{"formula": "Be4BO4N", "sg": "R3m, rhombohedral", "xc": "PBE", "density [g cm⁻³]": 3.07, "formation energy ΔEcp relative to the most competing phases [meV per atom]": 67, "cohesive energy (E_coh) [eV per atom]": 6.27}
{"formula": "Rb2NaAsF6", "sg": "Fm-3m, cubic", "xc": "HSE06", "theoretical bandgap [eV]": 6.0}
{"formula": "Fe3Ir", "sg": "Pm-3m, cubic", "xc": "r2SCAN", "magnetic moment per atom [μB per atom]": 2.5}
{"formula": "TaV3C4", "sg": "I4/mmm, tetragonal", "xc": "r2SCAN", "density [g cm⁻³]": 8.29, "formation energy ΔEcp relative to the most competing phases [meV per atom]": 97, "cohesive energy (E_coh) [eV per atom]": 7.08, "density of states at the Fermi energy [per eV per atom]": 0.54}
{"formula": "Na3LaBi2", "sg": "P-3m1, trigonal", "xc": "r2SCAN", "density [g cm⁻³]": 5.81, "formation energy ΔEcp relative to the most competing phases [meV per atom]": 37, "cohesive energy (E_coh) [eV per atom]": 2.70}
{"formula": "CuAl2PN4", "sg": "I-4, tetragonal", "xc": "HSEsol", "mean atomic volume [A^3/atom]": 10}
{"formula": "CuCrS2", "sg": "R3m", "measured": "CuCrS2 (R3m): band gap = 0.83 eV (nanostructure, UV-vis-NIR absorption)", "xc": "HSE06", "theoretical bandgap [eV]": 1.5}
{"formula": "Cu2Sb2Si2O11", "sg": "C2/m, monoclinic", "xc": "r²SCAN+D4", "remark": "the magnetic order is undecided", "magnetic moment per atom [μB per atom]": 0.1}
{"formula": "V2Ru4SiAs", "sg": "P4/mmm, tetragonal", "xc": "r2SCAN", "magnetic moment per atom [μB per atom]": 0.0}
{"formula": "Li3MnFe2F12", "sg": "P2_1/c, monoclinic", "xc": "r²SCAN+U", "enthalpy of formation [eV per atom]": -2.9}
{"formula": "Sr3NCl3", "sg": "Pm-3m, cubic", "xc": "r²SCAN+rVV10", "magnetic moment per atom [μB per atom]": 0.0}
{"formula": "Ti2FeNiSb2", "sg": "P-4m2, tetragonal", "xc": "r2SCAN", "density [g cm⁻³]": 7.41, "cohesive energy (E_coh) [eV per atom]": 4.54}
{"formula": "BaGeOsO6", "sg": "P312, trigonal", "xc": "r2SCAN", "enthalpy of formation [eV per atom]": -1.9}
{"formula": "TiCl3", "sg": "P-1, triclinic", "xc": "r²SCAN+rVV10", "theoretical Eg (direct) [eV]": 0.17}
{"formula": "MgCoFe4O8", "sg": "C2/m, monoclinic", "xc": "r²SCAN+U", "enthalpy of formation [eV per atom]": -1.9}
{"formula": "AlV(OH)6", "sg": "P1, triclinic", "xc": "r²SCAN+U+rVV10", "enthalpy of formation [eV per atom]": -1.8}
{"formula": "Rb2MgCrF6", "sg": "Cmmm", "xc": "r²SCAN+U", "enthalpy of formation [eV per atom]": -3.2}
{"formula": "CsV2HSe2", "sg": "P4/mmm", "xc": "r²SCAN+rVV10", "maximum on-site magnetic moment [Bohr magnetons]": 1.74, "spontaneous magnetization [T]": 0.00, "E(lowest non-FM order) − E(FM) [meV per magnetic atom]": -365}
{"formula": "RbC2N3", "sg": "R3, rhombohedral", "case": "no spin", "xc": "r2SCAN", "theoretical bandgap [eV]": 2.8}
{"formula": "TiFe", "sg": "P4mm, tetragonal", "measured": "TiFe (CsCl type, Pm-3m): density = 6.5 g/cm³", "xc": "r2SCAN", "density [g cm⁻³]": 6.51, "formation energy ΔEcp relative to the most competing phases [meV per atom]": 76, "cohesive energy (E_coh) [eV per atom]": 4.83, "density of states at the Fermi energy [per eV per atom]": 0.60}
{"formula": "TbB2H2", "sg": "P-3m1, trigonal", "xc": "PBE", "shear modulus G [GPa]": 85, "tensile modulus [GPa]": 214}
{"formula": "Cs2MgSiTe4", "sg": "I-42m, tetragonal", "xc": "r²SCAN+rVV10", "magnetic moment per atom [μB per atom]": 0.0}
{"formula": "CoCrO4", "sg": "Cmcm, orthorhombic", "xc": "r²SCAN+U", "maximum on-site magnetic moment [Bohr magnetons]": 2.58, "spontaneous magnetization [T]": 0.00, "E(lowest non-FM order) − E(FM) [meV per magnetic atom]": -6}
{"formula": "Zn2(BO3)(OH)", "sg": "P2_1, monoclinic", "xc": "r2SCAN", "mean atomic volume [A^3/atom]": 12}